Computed values

HSE06+D3(BJ) run on S3Se5 (P1, triclinic) finished: calculated band gap = 1.15 eV
HSE06 run on (11-20)-oriented CuInPd2 surface (P3m1, trigonal), 8.7 Å thin film finished: calculated band gap = 0.00 eV
PBEsol run on (311)-oriented L12 AgPt3 surface (Pm-3m, cubic), 4.8 Å thin film finished: calculated band gap = 0.00 eV
PBEsol run on Fe2LaSi (R3m, rhombohedral) finished: calculated band gap = 0.00 eV
evGW0@r2SCAN run on Ge3Mg2O8 (C2/m, monoclinic) finished: calculated band gap = 6.45 eV
HSE12+SOC run on AlBaFSi (P4/nmm, tetragonal) (remark: doubtful: the k-mesh, or the interpolation on it, may be too coarse) finished: calculated band gap = 0.23 eV
HSE06 run on (110)-oriented Ag5Mg4Zr surface (P4/mmm, tetragonal), 9.0 Å thin film finished: calculated band gap = 0.00 eV
r²SCAN run on (100)-oriented CuPd2Sc surface (I4/mmm, tetragonal), 4.0 Å thin film finished: calculated band gap = 0.00 eV
rev-vdW-DF2 run on Nb2PdSi2 (P4/mbm, tetragonal) finished: calculated band gap = 0.00 eV
HSE06 run on Ca2Pb (dicalcium plumbide) (Pnma, orthorhombic), (100) surface plane, 18.4 Å thin film finished: calculated band gap = 0.39 eV; vs measured: bulk Ca2Pb (Pnma): band gap 0.46 eV (temperature dependence of resistivity)
HSE06 run on (100)-oriented FeLaP2Ru surface (I-4m2, tetragonal), 7.8 Å thin film finished: calculated band gap = 0.00 eV
HSE06 run on (110)-oriented L21 InPt2Sc surface, 4.6 Å thin film finished: calculated band gap = 0.00 eV